Simulation summary

We ran PBEsol on PdPtSi2 in Pmc21 (uniaxially strained by -1% along [001]) and found that its mean density of states in a window of roughly ±0.2 eV centred on E_F is 0.240 states/eV per atom, its energy relative to the unstrained structure is 1.002 meV per atom and its uniaxial normal stress (compression negative) is -2.027 GPa.
We ran SevenNet-0 (machine-learned potential) on BaTiO2S in Pm and found that its heat of formation is -2.60 eV atom⁻¹.
We ran PBE on Mo and found that its mean density of states in a window of roughly ±0.4 eV centred on E_F is 0.658 states/eV per atom.
When PtBeO3 in Cmcm (at 4 gigapascals) is calculated with PBE, the average volume per atom is 11.7 Å³ per atom.
We ran HSE06 on Ge and found that its calculated band gap is 0.32 eV.
When a nanosheet of SnO (biaxial strain ε_∥ = +1%) is calculated with LDA, the EA is 2.81 eV.
We ran Stillinger-Weber (force field) on ZnS in P6422 (remark: doubtful: it relaxed to a cell whose proportions differ from the given one's by over 8%) and found that its energy relative to zinc blende is 363.0 meV per atom.
We ran LDA on IrRuGeSi in Pmn21 and found that its mean density of states in a window of roughly ±0.2 eV centred on E_F is 0.321 states/eV per atom.
We ran PBEsol on anduoite (RuAs2) (uniaxially strained by +1.5% along [010]) and found that its a-axis length is 5.404 Å, its b-axis lattice constant is 6.263 Å, its length of lattice vector c is 2.966 Å, its ρ is 8.302 g/cc, its mean NN distance is 2.457 Å and its smallest first-neighbour distance of ruthenium is 2.457 Å. Measurements on RuAs2 (Pnnm) find a = 5.428, b = 6.183, c = 2.969 Å (diffraction, on the paper's own axes). Measurements on unstrained RuAs2 (anduoite (marcasite type), Pnnm) find a density of 8.25 g/cm³.
When AlInN2 in P3m1 is calculated with LDA (remark: doubtful), the relative permittivity ε_r (electronic contribution, averaged over directions) is 6.454 and the orientationally averaged refractive index in the long-wavelength limit is 2.540.
When SnAl2CdO6 in P-3m1 (biaxial ε_∥ = +1.5%, (0001) plane) is calculated with rev-vdW-DF2 (remark: without LO-TO splitting), the highest phonon wavenumber at q = 0 (without LO–TO splitting) is 826 1/cm.
We ran SevenNet-0 (machine-learned potential) on GaSb (biaxial ε_∥ = +2%, (001) plane) and found that its energy relative to the unstrained structure is 3.922 meV per atom and its half-trace of the in-plane stress tensor (compression negative) is 1.025 GPa.
When CSi7 in R3 (uniaxially strained by -0.5% along [11-20]) is calculated with PBEsol, the average volume per atom is 15.5 Å³ per atom.
We ran LDA on SnAl2PbO6 in Fm-3m and found that its mean density of states in a window of roughly ±0.2 eV centred on E_F is 0.542 states/eV per atom.
We ran PBEsol on In3YN4 in C2/m (remark: doubtful: the gap is so narrow that the bands may be inverted) and found that its CBM effective mass is 0.07 m_e.
When Nb2TaVN4 in P4/mmm is calculated with PBEsol, the average volume per atom is 10.1 Å³ per atom.